Computed values

| Formula | Space group | Case | Method | Cell volume per atom [A^3/atom] | expt. |
|---|---|---|---|---|---|
| CdTa₂O₆ | C2/m | - | PBEsol | 13 | - |
| tetragonal BaMoO₄ | - | - | PET-OMat-S (machine-learned potential) | 17 | volume = 16.67 Å³/atom (298 K, diffraction) |
| Mg2SiO4 | Fd-3m | - | rigid-ion Morse (force field) | 10 | volume = 9.36 Å³/atom (diffraction) |
| ordered Ge₀.₂₅Si₀.₇₅ | R3m | biaxially strained by -1.6% in the (0001) plane | LDA | 20 | - |
| VN2S6 | R3 | - | HSE06+D3(BJ) | 16 | - |
| Cs₂TeBr₄I₂ | I4/mmm | - | SOGGA11 | 57 | - |
| infinite-layer CaCuO₂ | - | +2% strain applied along the [100] axis | MS-PBEl | 12 | - |
| ordered In₀.₅Al₀.₅P | I4̄2d | biaxially strained by -3% in the (001) plane | PBEsol | 22 | - |